Crystal & Symmetry & Theory & Result & observed \\
\hline
Li3NbPd2 & P4/mmm & r2SCAN & width of the photon-energy range with indefinite permittivity 0.00 eV; C* 5; L* value 80; colour coordinate a* 5; b* (yellowness/blueness) 3; minimum ħω_p over polarizations 4.90 eV & - \\
lutetium oxybromide & P4/nmm & r2SCAN & ω$_{max}$(Γ) without LO-TO splitting 579 1/cm; wavenumber of the most intense Raman band in the 120–400 cm⁻¹ region 121 1/cm; Raman scattering efficiency of the strongest peak in the 120–400 cm⁻¹ range 182.1 10⁻⁹ per cm and steradian; Raman efficiency summed over all non-longitudinal modes between 120 and 400 cm⁻¹ 236.1 10⁻⁹ per cm and steradian; area of the most intense Raman band in the 120–400 cm⁻¹ range as a percentage of the full-spectrum area 70 % & - \\
BaCd$_2$Sb$_2$ & P$\bar{3}$m1 & HSE06 & theoretical band gap 0.5 eV & - \\
CaMg$_2$ & Fd$\bar{3}$m & r²SCAN, from the optical spectrum & free-carrier plasma energy 5.26 eV & - \\
Ruddlesden-Popper barium orthoplumbate & I4/mmm & a calculation of effective masses (r²SCAN on HSE06's structure, without spin-orbit coupling) & ⟨m$_h$*⟩ 1.96 m₀; electron DOS mass 0.47 m₀; electron effective mass in the lightest direction 0.44 m₀; electron effective mass in the heaviest direction 0.50 m₀; splitting between the lowest and next conduction bands at the conduction band minimum 2.99 eV; hole DOS mass 6.96 m₀ & - \\
CsYMo2O8 & P-3m1 & r2SCAN & formation enthalpy -2.6 eV atom⁻¹ & - \\
SrHg$_3$ & P6$_3$/mmc & r2SCAN & Q$_{LSP}$ (−ε′/ε″) at 633 nm 0.65; reflectance at 633 nm 57 %; T$_{vis}$ (daylight, 10 nm thick film) 38 %; absolute reflectance anisotropy between polarizations at 633 nm 21 points & - \\
Ra3Hg & P63/mmc & r2SCAN & mass per unit volume 5.73 g/cm³; energy relative to the most stable decomposition products 181 meV atom⁻¹; E$_{coh}$ 1.30 eV atom⁻¹; total DOS at the Fermi energy 1.17 per eV per atom & - \\
lithium calcium germanate & I$\bar{4}$2m & r2SCAN & mass per unit volume 3.66 g/cm³; energy relative to the most stable decomposition products -15 meV atom⁻¹; E$_{coh}$ 5.01 eV atom⁻¹ & - \\
LaNiN & P42/mmc & PBEsol & ω$_{ln}$ 17.3 meV; London magnetic penetration depth of the defect-free crystal 114 nm; superconducting coherence length in the clean limit 811 nm; product λ⟨ω²⟩ of EPC constant and mean square phonon frequency 248 meV² & - \\
BaCaZr2O6 & R3 & LDA & formation enthalpy -3.6 eV atom⁻¹ & - \\
Na3SbS4 & I-43m & r2SCAN & mean atomic volume 23 Å^3/atom & Na3SbS4 (P-421c): volume 23.39 Å³/atom (diffraction) \\
Ba$_2$CaI$_3$Cl$_3$ & P31m & r²SCAN+rVV10, for one domain at 0 K & absolute value of the piezoelectric charge constant d$_{33}$ along the c axis 6.7 pC/N & - \\
CrB-type CaSi & Cmcm & r²SCAN+rVV10 & mean atomic volume 24 Å^3/atom & volume 24.22 Å³/atom (diffraction) \\
Sr$_3$Cd$_6$Sb$_4$P$_2$ & C2/m & r²SCAN+rVV10 & net magnetic moment μ 0.0 Bohr magnetons per atom & - \\
RbSeO$_2$F & P3$_1$ & r2SCAN & mass per unit volume 3.95 g/cm³; energy relative to the most stable decomposition products -38 meV atom⁻¹; E$_{coh}$ 3.63 eV atom⁻¹ & - \\
LiYI4 & P2/m & r²SCAN+rVV10 & mean atomic volume 37 Å^3/atom & - \\
Lu$_2$GeC & P6$_3$/mmc & r²SCAN+rVV10 & width of the photon-energy range with indefinite permittivity 0.78 eV; C* 1; L* value 77; colour coordinate a* -1; b* (yellowness/blueness) 0.00; minimum ħω_p over polarizations 1.05 eV & - \\
Li$_2$HgSiTe$_4$ & I$\bar{4}$ & r2SCAN & formation enthalpy -0.5 eV atom⁻¹ & - \\
Pb(OH)I & Pnma & HSE06 & theoretical minimum direct energy gap 3.81 eV & - \\
CaAlTaO$_5$ & C2/c & r2SCAN & electronic dielectric permittivity ε$_{el}$ (r2SCAN meta-GGA) 3.66 & - \\
Pd$_2$CuZn & Fm$\bar{3}$m & phonons alone in PBEsol, at 300 K, with spin-orbit coupling & phonon-limited electrical resistivity at room temperature including spin-orbit coupling 2.67 micro-ohm cm; electron MFP at room temperature, SOC included 59.8 nm & - \\
La$_2$SnBr$_2$ & R$\bar{3}$m & derived from G0W0@r²SCAN & theoretical absolute deviation of the G₀W₀ quasiparticle gap from 0.95 eV 0.54 eV & - \\
ZrNbGaC & P$\bar{3}$m1 & PBE & mean atomic volume 16 Å^3/atom & - \\